DFT results

## alpha-molybdic oxide, +2% [100] uniaxial strain, lateral dimensions fixed
HSE06@PBE results
computed VBM–CBM gap: 3.3 eV
measured: unstrained MoO3 (orthorhombic alpha-MoO3, Pnma): band gap = 3.2 eV

## SbVC$_2$ (P6$_3$mc)
r2SCAN results
remark: doubtful: the gap is so narrow that the bands may be crossed or inverted
computed VBM–CBM gap: 0.1 eV

## orthorhombic palladium monosilicide, -1.5% equibiaxial strain in (001)
PBE results
computed VBM–CBM gap: 0.0 eV
measured: unstrained PdSi (B31, Pnma): band gap = 0 eV (a metal, no gap)

## ScPb$_2$TaO$_6$ (Pmm2), +2% equibiaxial strain in (001)
HSE03 results
computed VBM–CBM gap: 3.5 eV

## antimony tritelluride (R$\bar{3}$m), +1.5% equibiaxial strain in (0001)
HSE06 results
computed VBM–CBM gap: 0.0 eV
measured: unstrained Sb2Te3 (R-3m): band gap = 0.3 eV (300 K)

## Li$_2$AgBi (F$\bar{4}$3m), +1.5% [001] uniaxial strain, lateral dimensions fixed
r2SCAN results
computed VBM–CBM gap: 0.0 eV

## lead metaantimonate (R3)
PBE+D3(BJ) results
computed VBM–CBM gap: 1.0 eV
measured: PbSb2O6 (P-31m): optical gap = 3.54 eV (taking the edge as indirect, at an unstated temperature, by diffuse reflectance, on a powder)

## silicon dioxide (Fd$\bar{3}$m), under uniaxial strain of +1.2% in the [001] direction
r2SCAN results
computed VBM–CBM gap: 6.0 eV
measured: unstrained SiO2 (P3221): optical gap = 9.65 eV (low-loss EELS onset)

## rutile hafnium dioxide (P4$_2$/mnm)
HSEsol results
computed VBM–CBM gap: 5.6 eV
measured: HfO2 (phase not stated): band gap = 5.8 eV (approximate)

## MoV3S8 (C2/m)
rev-vdW-DF2 results
computed VBM–CBM gap: 0.0 eV

## SnOS (P2$_1$3), under uniaxial strain of +1% in the [110] direction
rev-vdW-DF2 results
remark: doubtful: the gap is so narrow that the bands may be crossed or inverted
computed VBM–CBM gap: 0.0 eV

## Ge$_2$S$_2$TeSe, 2D sheet, ε$_{biax}$ = -1.6% in plane
LDA results
computed VBM–CBM gap: 0.0 eV

## NbCoAl (Amm2), under uniaxial strain of +1% in the [010] direction
PBEsol results
computed VBM–CBM gap: 0.0 eV

## 2H-aluminium phosphide
HSE06 results
computed VBM–CBM gap: 2.7 eV
measured: AlP (F-43m): band gap = 2.45 eV (300 K)

## CdZnS$_2$ (P$\bar{4}$m2), in the unit cell of CdZnSe$_2$
PBE0 results
computed VBM–CBM gap: 2.6 eV

## tin(II) sulfide, 2D sheet, in the unit cell of PbS
vdW-DF2 results
computed VBM–CBM gap: 1.6 eV